DFT results

cubic BN, under +0.75% shear between [110] and [001]
functional: AK13
calculated E<sub>gap</sub>: 5.6 eV
observed: unstrained BN (cubic, F-43m): band gap 6.4 eV

KAgTiF<sub>6</sub> (P312)
functional: BEEF-vdW
calculated E<sub>gap</sub>: 2.8 eV

PbCl<sub>2</sub> (P2<sub>1</sub>/m)
functional: hybrid DFT (HSE06)
calculated E<sub>gap</sub>: 4.3 eV
observed: PbCl2 (orthorhombic, Pnma): band gap 4.88 eV (298 K)

Sr8RuIr3 (Pm-3m), +1% uniaxial strain along [111]
functional: TM
calculated E<sub>gap</sub>: 0.0 eV

SrMg2N2 (P-3m1), -1.5% uniaxial strain along [1-100]
functional: DFT (PBEsol)
calculated E<sub>gap</sub>: 1.8 eV

CaMg<sub>2</sub>S<sub>3</sub> (P-3m1)
functional: DFT (r2SCAN)
calculated E<sub>gap</sub>: 3.3 eV

V (Im-3m)
functional: hybrid DFT (HSE06)
calculated E<sub>gap</sub>: 0.0 eV
observed: band gap 0 eV (a metal, no gap)

Ti<sub>2</sub>Co<sub>3</sub>Al (R-3m), with the lattice vectors of Sc<sub>2</sub>Co<sub>3</sub>Al
functional: DFT (r2SCAN)
calculated E<sub>gap</sub>: 0.0 eV

A15 Fe
functional: r2SCAN+rVV10
calculated E<sub>gap</sub>: 0.0 eV
observed: Fe (Im-3m): band gap 0 eV (a metal, no gap)

AuAg (P4/nmm)
functional: DFT-LDA
calculated E<sub>gap</sub>: 0.0 eV

NaCl-type MgSe
functional: hybrid DFT (HSE06)
calculated E<sub>gap</sub>: 2.6 eV
observed: MgSe (zincblende, F-43m): band gap 4.0 eV

Hg<sub>2</sub>Zn<sub>4</sub>SeTe<sub>5</sub> (P3m1)
functional: hybrid DFT (HSE06)
calculated E<sub>gap</sub>: 0.7 eV

Ga2AlB2N5 (Cm)
functional: r2SCAN+D3(BJ)
calculated E<sub>gap</sub>: 3.1 eV

γ-GaSe
functional: SOGGA11-X
calculated E<sub>gap</sub>: 3.4 eV
observed: band gap 2.1 eV (Photoluminescence)

ordered AlP<sub>0.4</sub>As<sub>0.6</sub> (C2)
functional: HSE12s+SOC
calculated E<sub>gap</sub>: 2.0 eV

Zr3NbC2N2 (P-6m2)
functional: hybrid DFT (HSE06)
calculated E<sub>gap</sub>: 0.0 eV

wurtzite InN
functional: DFT (r2SCAN)
remark: doubtful: the gap is so narrow that the bands may be crossed or inverted
calculated E<sub>gap</sub>: 0.1 eV
observed: band gap 0.7 eV (300 K, direct)

YB<sub>2</sub>C<sub>2</sub> (I4/mcm), with the lattice vectors of CaB<sub>2</sub>C<sub>2</sub>
functional: DFT-LDA
calculated E<sub>gap</sub>: 0.0 eV
observed: unstrained YB2C2 (P4/mbm): band gap 0 eV (a metal, no gap)

LuZrCu2Ga2 (P-6m2)
functional: DFT (r2SCAN)
calculated E<sub>gap</sub>: 0.0 eV

ordered In<sub>0.5</sub>Ga<sub>0.5</sub>N (P-4m2), under biaxial strain of -2% in the (100) plane
functional: hybrid DFT (HSE06)
calculated E<sub>gap</sub>: 1.4 eV
observed: In0.5Ga0.5N (alloy, wurtzite, P63mc): band gap 1.75 eV (film, 295 K, optical absorption)

CaAuAs (P6<sub>3</sub>mc)
functional: DFT (PBEsol)
calculated E<sub>gap</sub>: 0.0 eV

SnCl3 (C2/m), at 6 GPa
functional: TASK
remark: doubtful: the cells may differ in a second way, such as a distortion that only some of them made, so their differences needn't come from the stated change
calculated E<sub>gap</sub>: 2.5 eV

Cs<sub>3</sub>Bi<sub>2</sub>Br<sub>9</sub> perovskite, under biaxial strain of +3% in the (0001) plane, other dimensions fixed
functional: hybrid DFT (HSE06)
calculated E<sub>gap</sub>: 3.4 eV
observed: unstrained Cs3Bi2Br9 (P-3m1): optical gap 2.62 eV (powder, absorption edge)

ordered BaSe<sub>0.75</sub>Te<sub>0.25</sub> (I4/mmm), under uniaxial strain of +1% in the [110] direction, other dimensions fixed
functional: hybrid DFT (HSE06)
calculated E<sub>gap</sub>: 2.7 eV